Simulation summary

Q: What does PBEsol with the coupling to phonons give for PtTi3N2 in P63/mmc?
A: The Sommerfeld coefficient is 8.58 mJ/(mol K²).

Q: What does LDA give for Y2ZrO5 in No. 2?
A: The net magnetic moment μ is 0.00 μ_B/atom.

Task: estimate the r²SCAN+rVV10 result for AgAlSn2P4 in No. 82.
Answer: theoretical Kane energy parameter of the lowest vertical band-to-band transition 4.46 eV

Q: What does HSE06 give for SrZnAsP in Imm2?
A: The volume is 22.1 Å^3/atom.

Task: estimate the r2SCAN result for RbLiBe2F6 in No. 1.
Answer: high-frequency dielectric constant 1.89

Q: What does HSE06 give for KAgO2 in Cmcm?
A: The theoretical smallest direct band-gap energy Eg,dir is 3.08 eV.

Q: What does PBEsol give for Pd5InBr in P4/mmm?
A: The formation energy from the elements is -0.16 eV/atom.

Task: estimate the a learned potential, quasi-harmonic to first order, on a structure that the potential relaxed and DFT didn't result for Y2TiOs3Al8 in No. 63.
Answer: thermal expansion coefficient along the c axis at 300 K from a machine-learned potential 3.5 ppm/K

Q: What does r²SCAN+rVV10 give for Hg3Ga2Te5Br2 in No. 38?
A: The net magnetic moment μ is 0.00 μ_B/atom.

Task: estimate the r²SCAN+rVV10 result for CsBePO4 in No. 62.
Answer: volume 13.9 Å^3/atom
In experiments on it, the volume is 14.15 Å³/atom (diffraction).

Q: What does DD-r²SCANH with spin-orbit coupling give for Ta2O3F4 in P4/m?
A: The theoretical band-gap energy is 6.81 eV.

Q: What does r²SCAN with spin-orbit coupling give for Pb3Hf2O7 in Fmm2?
A: The proportion of conduction band edge spin polarization along one axis, r2SCAN meta-GGA is 97 %, the conduction-band-edge spin splitting calculated with r²SCAN is 133 meV, the r2SCAN share of the spin texture along one axis near the VBM is 85 %, the r2SCAN spin splitting at the valence band maximum is 21 meV and the Rashba parameter at the conduction band minimum (r2SCAN) is 0.77 eV Å.

Q: What does r²SCAN, from the optical spectrum give for ordered Zr0.5Ti0.5N in No. 227?
A: The free-carrier plasma frequency ωp is 7.02 eV.

Task: estimate the r²SCAN+rVV10 with independent particles and HSE06's gap, at long wavelengths result for Ba3NbAs3Se in No. 62.
Answer: Δn(ω→0) in the IPA 0.234 and index of refraction n(λ → ∞) at the independent-particle level 3.02

Task: estimate the r2SCAN result for ScFePtGa7 in No. 107.
Answer: volume 16.8 Å^3/atom

Task: estimate the r2SCAN result for LiMg2Ga in Fm-3m.
Answer: hyperbolic bandwidth 0.00 eV, C* 4, L* colour parameter 89, a* -2, color coordinate b* -4 and minimum ħω_p over polarizations 3.79 eV

Q: What does r²SCAN+rVV10 give for Li2Si4O9 in No. 148?
A: The theoretical density is 2.18 g/cm3 and the atomization energy per atom is 6.11 eV/atom.

Task: estimate the Boltzmann equation in PET-OMat, on a structure that the potential relaxed and DFT didn't result for TlSr3Er3Te8 in R-3m (temperature: 300).
Answer: direction-averaged lattice thermal conductivity at 300 K from the phonon BTE with a machine-learning interatomic potential 1.40 W/mK, highest principal lattice thermal conductivity at 300 K from the Peierls–Boltzmann equation with a machine-learned force field 1.63 W/mK, Boltzmann-transport lattice thermal conductivity κl along the poorest-conducting direction at 300 K from a machine-learned force field 1.29 W/mK, max/min LTC anisotropy at 300 K (MLIP-BTE) 1.27, orientation-averaged phonon thermal conductivity at 300 K excluding phonon-isotope scattering (BTE with MLIP force constants) 1.41 W/mK and mean relative phonon linewidth at 300 K (BTE, machine-learning potential) 1.9 %

Task: estimate the r2SCAN result for MgRh2 in No. 227.
Answer: volume 15.8 Å^3/atom

Task: estimate the r²SCAN with spin-orbit coupling result for Pt2PbBi3 in No. 6.
Answer: average spin splitting at the Fermi level (r2SCAN) 103 meV

Task: estimate the PBE result for BaZnP in No. 194.
Answer: formation energy from the elements -0.71 eV/atom

Task: estimate the r²SCAN+rVV10, from the optical spectrum result for NbSeS in No. 186.
Answer: free-carrier plasma frequency ωp 1.66 eV

Task: estimate the r2SCAN result for Ni3CuZn4 in No. 139.
Answer: volume 11.8 Å^3/atom

Task: estimate the r2SCAN result for Cs2KSbF6 in No. 160.
Answer: formation energy from the elements -2.80 eV/atom